Simulation summary

LAK predicts that Ti₃TaNb₂GeSi₂ (Amm2) has a N(E) within ~0.2 eV of E_F of 0.702 states/eV per atom.
rVV10 gives C₂₂H₁₂S₂ (P2₁) (at a pressure of 4 GPa) a hole conductivity effective mass (directional harmonic mean) of 1.769 m_e.
MS0 predicts that C₁₀H₆Se₂ (P1̄) (at a pressure of 1.5 GPa) has a calculated band gap E_g of 2.4 eV.
r2SCAN-L gives Au₃In₂ (Fddd) a N(E) within ~0.2 eV of E_F of 0.307 states/eV per atom and an energy relative to the P3̄m1 phase of 41.98 meV atom⁻¹.
PBEsol predicts that Ta₃Ag₂ (I4/mmm) has a cell volume per atom of 17 Å³ per atom.
optB86b-vdW predicts that palladium(II) selenide (R3̄m) (same cell size and shape as PtSe) has a N(E) within ~0.2 eV of E_F of 0.576 states/eV per atom and a ⟨v_F⟩ of 6.244 10⁵ m/s.
BEEF-vdW predicts that Hf3S5Te (P3m1) has a heat of formation of -1.5 eV/atom.
PBEsol predicts that Co2IrNi (P4/mmm) has a calculated density of 13.43 g/cc, a mean nearest-neighbor separation of 2.526 Å, a unit-cell edge length a of 3.574 Å, a unit-cell edge length c of 3.570 Å and an average Ir-site bond length (12 nearest neighbors) of 2.526 Å.
TM gives MgLa₂CoC (P4/mmm) (at a pressure of 2 GPa) a N(E) within ~0.2 eV of E_F of 0.694 states/eV per atom.
PBEsol predicts that Cu2ZnSnS4 (I-4) has a cell volume per atom of 19 Å³ per atom. When it is measured, the volume is 20.02 Å³/atom (293 K, diffraction).
PBEsol predicts that ordered HgS₀.₂₅Te₀.₇₅ (P4̄3m) has a cell volume per atom of 32 Å³ per atom.
EAM (force field) predicts that TiAl₂ (I4₁/amd) (ε_biax = -2.4% in the (100) plane, all other strains zero) has a strain-induced change in total energy of 18.91 meV atom⁻¹ and an avg. in-plane stress (+ = tension) of -8.159 GPa.
HSE06 predicts that K₄WO₅ (I4) ((110) plane strained biaxially by +2%) has a unit-cell edge length c of 5.689 Å, a calculated density of 3.776 g/cc, a mean nearest-neighbor separation of 2.158 Å, a smallest first-neighbour distance of tungsten of 1.797 Å and a longest W–X distance (X = first-shell neighbor) of 1.910 Å.
PBEsol gives SrAu₅Zn (I4̄m2) a heat of formation of -0.4 eV/atom.
r2SCAN gives Hf3TiRh4As4 (Pm) a cell volume per atom of 16 Å³ per atom.
rVV10 gives L12 TiPd₃ (Pm3̄m) (remark: doubtful: the average over energy may be far from the value at the Fermi level itself, and can even change the other way) a N(E) within ~0.4 eV of E_F of 1.027 states/eV per atom.